Task: estimate the PET-OMat-S (machine-learned potential) result for Ru3Ga [P63/mmc].
Answer: atomic volume 14.0 Å3/atom

Task: estimate the PET-OMat-S (machine-learned potential) result for In5PAs2Sb2 [R3m].
Answer: bulk modulus B 43 GPa

Task: estimate the DFT (PBEsol) result for InScO3 [R-3] (biaxial ε_∥ = -0.5%, (0001) plane).
Answer: strain-induced change in total energy 0.784 meV per atom and average in-plane stress (σ_xx + σ_yy)/2 (tensile > 0) -1.687 GPa

Q: What does optB88-vdW give for MoZrSi4 [P2] (biaxial ε_∥ = +1.6%, (010) plane)?
A: The near-Fermi-level density of states (DOS, window half-width ≈ 0.4 eV) is 0.283 states/eV per atom.

Q: What does DFT-LDA give for TiZrHf2O8 [Pmm2]?
A: The effective mass of electrons is 1.30 m_0.

Task: estimate the DFT (PBEsol) result for WPO5 [Pnma] (uniaxially strained by -1% along [010]).
Answer: atomic volume 14.1 Å3/atom
Experiment gives unstrained WPO5 (Pna21) a volume of 13.67 Å³/atom (diffraction).

Q: What does DFT (PBEsol) give for AlYO3 [Imma] (uniaxially strained by -2.25% along [100], zero transverse strain)?
A: The effective mass of electrons is 0.79 m_0.

Task: estimate the PET-OMat-S (machine-learned potential) result for Mg2GeSiN4 [Pc] (uniaxially strained by +0.75% along [100]).
Answer: atomic volume 11.5 Å3/atom